Experiment gives unstrained BaCl2 (Fm-3m) a volume of 32.95 Å³/atom (diffraction). SevenNet-l3i5+D3(BJ) (machine-learned potential) gives hexagonal barium chloride (-1.5% uniaxial strain parallel to [11-20]) a volume of 29.1 Å3/atom.